Calculated properties

According to HSE06+D3(BJ)-ATM, 2H-GaCuO2 (+2% isotropic strain within the (0001) plane) has a theoretical energy band gap of 2.0 eV. Experiment gives unstrained GaCuO2 (phase not stated) an optical gap of 3.6 eV (direct absorption edge, at F and L points). According to RPBE, hexagonal WO3 [#191] (+3% [1-100] uniaxial strain) has a theoretical energy band gap of 0.5 eV. In the lab, WO3 (hexagonal, P6/mmm) shows a band gap of 2.74 eV (nanostructure, UV-vis diffuse reflectance). According to DFT-PBE, GaAlSc3N5 [#44] (+0.75% isotropic strain within the (010) plane) has a theoretical energy band gap of 0.9 eV. At the GW (G0W0 from PBE) level, AlGaInN3 [#44] shows a theoretical energy band gap of 1.9 eV. According to DFT-HSE06, Pb4SSe3 [#123] (-3% [001] uniaxial strain) has a theoretical energy band gap of 0.4 eV. At the DFT (LDA) level, cubic ZrBaO3 (uniaxially strained by +2% along [111], zero transverse strain) shows a theoretical energy band gap of 3.0 eV. As measured, unstrained ZrBaO3 (cubic perovskite, Pm-3m) has a band gap of 5.3 eV. According to HSEsol, PbSn4Te5 [I4/mmm] (+3% biaxial strain in the (100) plane) has a theoretical energy band gap of 0.2 eV. According to DFT-HSE06, a two-dimensional (2D) nanosheet of SnS2 has a theoretical energy band gap of 1.6 eV. At the DFT-PBEsol level, Al2In2ScN5 [#160] shows a theoretical energy band gap of 1.2 eV. At the DFT-PBE level, ZrHfY2O7 [#8] shows a theoretical energy band gap of 3.8 eV. According to optB86b-vdW, Be [#194] (+0.8% isotropic strain within the (0001) plane) has a theoretical energy band gap of 0.0 eV. Measurements on unstrained Be (P63/mmc) find a band gap of 0 eV (a metal, no gap). According to AM05, Ni2Th [#227] has a theoretical energy band gap of 0.0 eV. According to GW (G0W0 from PBE), AlCl3 [#12] (P = 2 GPa) has a theoretical energy band gap of 7.6 eV. At the DFT (LDA) level, alpha-Ta5Si3 (+1% biaxial strain parallel to (001), zero out-of-plane strain) shows a theoretical energy band gap of 0.0 eV. Experiment gives unstrained Ta5Si3 (I4/mcm) a band gap of 0 eV (metallic, no gap). At the DFT-PBE level, Pd2GeSi [#31] (+2% [010] uniaxial strain) shows a theoretical energy band gap of 0.0 eV. According to DFT-PBE, In3Ag2Au [#38] (-2% [100] uniaxial strain) has a theoretical energy band gap of 0.0 eV. At the HSE06@PBE level, GeSi2O6 [#5] (-1% [001] uniaxial strain) shows a theoretical energy band gap of 6.7 eV. According to vdW-DF-C09, Li5AgCl6 [C2/m] (-1% biaxial strain in the (010) plane) has a theoretical energy band gap of 4.0 eV. According to DFT (LDA), wurtzite CdSe [#186] has a theoretical energy band gap of 0.6 eV. When it is measured, the band gap is 1.8 eV (0 K). According to DFT-r2SCAN, rock-salt YS [#225] (P = 1.5 GPa) has a theoretical energy band gap of 0.0 eV. Experiment gives YS (Fm-3m) at ambient pressure a band gap of 0 eV (a metal, no gap). According to DFT-PBE, ZrHfN2F2 [#115] (uniaxially strained by +3% along [110], zero transverse strain) has a theoretical energy band gap of 3.2 eV. At the PW91 level, AlAs shows a theoretical energy band gap of 1.6 eV. As measured, it has a band gap of 2.16 eV (298 K). According to HSEsol, In2YbSb2 [#164] (remark: 4f levels left out) has a theoretical energy band gap of 0.0 eV. At the DFT-PBEsol level, RbBiO2 [R-3m] shows a theoretical energy band gap of 0.8 eV. At the DFT (LDA) level, Li3As [#194] shows a theoretical energy band gap of 0.6 eV. According to PBE0, zinc-blende CuCl [#216] (initial space group R3m) has a theoretical energy band gap of 2.4 eV. When it is measured, the band gap is 3.4 eV (0 K). At the GW (G0W0 from PBE) level, GaAs (+1.5% [110]/[001] shear strain) shows a theoretical energy band gap of 0.9 eV. In experiments on unstrained GaAs (F-43m), the band gap is 1.5 eV (0 K). According to DFT-PBE, delafossite CuTaN2 [R-3m] (+2.4% biaxial strain in the (0001) plane) has a theoretical energy band gap of 0.7 eV. Experiment gives unstrained CuTaN2 (delafossite, R-3m) a band gap of 1.5 eV (powder, diffuse reflectance). According to DFT-r2SCAN, SnSi5 [#44] (P = 2 GPa) has a theoretical energy band gap of 0.5 eV. According to HSE03, MoZrS4 [#187] has a theoretical energy band gap of 0.0 eV. According to PBE0@PBE, Au2K3Rb3O2 [#115] (+2.4% [110] uniaxial strain) (remark: doubtful: the step to a band edge, which was taken from another method's bands, may not hold here) has a theoretical energy band gap of 2.3 eV. At the DFT-PBEsol level, AuPdLa2Si4 [#38] shows a theoretical energy band gap of 0.0 eV.